Simulation summary

PET-OMat-S (machine-learned potential) predicts that Fe2InSe2 (space group I4/mmm) has a V/N of 20.5 Å^3/atom.
DFT (r2SCAN) gives Ba$_{2}$Mg$_{6}$SnSi$_{2}$ (space group Cm, no. 8) a V/N of 27.1 Å^3/atom.
EAM (force field) predicts that Pt$_{7}$Pd (space group Fm$\bar{3}$m, no. 225) (under biaxial strain of +2.25% in the (001) plane) has a V/N of 15.2 Å^3/atom.
HSE06+D3 predicts that HgI (space group I4/mmm, no. 139) has a V/N of 37.2 Å^3/atom. Experiment gives it a volume of 34.92 Å³/atom (150 K, diffraction).
DFT-PBEsol gives AgYF4 (space group P4/mmm) a V/N of 14.0 Å^3/atom.
PBEsol+SOC gives Hf2CAs (space group P63/mmc) a V/N of 15.4 Å^3/atom.
MACE-MPA-0 (machine-learned potential) gives CoNiSi (space group Pnma) (at 15 GPa) a V/N of 10.1 Å^3/atom.
DFT-PBEsol predicts that Cr3Ir (space group Pm-3n) has a V/N of 12.1 Å^3/atom. Experiment gives it a volume of 12.71 Å³/atom (diffraction).
PET-OMAD-S+D3(BJ) (machine-learned potential) gives ScSCl (space group Pmmn) a V/N of 21.3 Å^3/atom.
PET-MAD-S 1.6 (machine-learned potential) gives HfTiPd$_{2}$Ni$_{2}$Al$_{2}$ (space group Pmn2$_{1}$, no. 31) (under biaxial strain of -2% in the (001) plane) a V/N of 14.5 Å^3/atom.
MACE-MPA-0 (machine-learned potential) gives SrGa$_{4}$Ge$_{3}$ (space group P4/mmm, no. 123) (remark: doubtful: it relaxed to a cell whose proportions differ from the given one's by over 8%) a V/N of 23.0 Å^3/atom.
PET-OMat-S (machine-learned potential) predicts that NaLi2AcP2 (space group P-3m1) (+0.8% uniaxial strain along [0001]) has a V/N of 20.4 Å^3/atom.